Computed values

With GGA-PBEsol, we obtain for LiTaO3 (R-3c, #167) (-1.5% uniaxial strain parallel to [1-100]) a volume per atom of 10.5 Å3/atom. When unstrained LiTaO3 (R3c) is measured, the volume is 10.56 Å³/atom (diffraction).

Calculations on Pb2CGe (P3m1, #156) with rev-vdW-DF2 yield a volume per atom of 22.9 Å3/atom.